C16H16Cl2N4O6 (P-1): theory against experiment

Volume
- calculated, r2SCAN+rVV10: 10.31 Å³/atom
- lab: 10.87 Å³/atom (213 K, diffraction)